Computed values

* antiperovskite Sr3SnO: GGA-PBE mean atomic volume 27.7 Å³/atom
* B19 VPt: GGA-PBE mean atomic volume 14.4 Å³/atom [expt.: VPt (P4/mmm): volume 14.08 Å³/atom (diffraction)]
* calcium fluorosilicate (R-3): HSE06+D3 mean atomic volume 13.2 Å³/atom
* ZnAlF5 (Immm): r²SCAN mean atomic volume 11.5 Å³/atom
* NaNdTi2O6 (Pmn21): r²SCAN mean atomic volume 11.4 Å³/atom
* B1 zirconium nitride: GGA-PBE mean atomic volume 12.1 Å³/atom [expt.: volume 11.99 Å³/atom (diffraction)]
* Ac2PtAg (Pmc21): r²SCAN mean atomic volume 29.5 Å³/atom
* BaTh4Ir5 (Cmcm): GGA-PBE mean atomic volume 24.7 Å³/atom
* beta-manganese dioxide (P42/mnm): r2SCANh mean atomic volume 9.1 Å³/atom [expt.: volume 9.30 Å³/atom (diffraction)]
* CaPtAl4Si2 (P-3m1): r²SCAN mean atomic volume 19.8 Å³/atom
* RbSnBrCl2 (Pnma): r2SCAN+rVV10 mean atomic volume 30.3 Å³/atom
* Sr(SCN)2 (C2/c): r²SCAN mean atomic volume 19.2 Å³/atom [expt.: volume 19.12 Å³/atom (diffraction)]
* K3BP2 (Immm): r2SCAN+rVV10 mean atomic volume 28.9 Å³/atom [expt.: K3BP2 (C2/c): volume 29.20 Å³/atom (diffraction)]
* SrScB3O7 (Cmme): r²SCAN mean atomic volume 9.6 Å³/atom
* zinc borate phosphate (Cm): GGA-PBEsol mean atomic volume 11.0 Å³/atom [expt.: volume 10.90 Å³/atom (diffraction)]
* Pt2InSn2 (P63/mmc): r²SCAN mean atomic volume 21.5 Å³/atom
* NpTe2 (P4/nmm): r²SCAN mean atomic volume 30.6 Å³/atom
* half-Heusler LiMgSb: r²SCAN mean atomic volume 24.3 Å³/atom
* Pb2LaO3I (P21/m): HSE06+D3 mean atomic volume 21.4 Å³/atom
* LaFeGe3 (I4mm): r²SCAN mean atomic volume 19.2 Å³/atom [expt.: volume 19.01 Å³/atom (295 K, diffraction)]
* RhIr2Te4Se2 (C2/m): GGA-PBEsol mean atomic volume 22.0 Å³/atom
* AcPt2Si (Cmcm): r²SCAN mean atomic volume 21.1 Å³/atom
* delafossite CuInO2 (R-3m): r2SCAN+rVV10 mean atomic volume 13.6 Å³/atom [expt.: volume 13.60 Å³/atom (diffraction)]
* Y2NiCu (Pm-3m): r²SCAN mean atomic volume 19.9 Å³/atom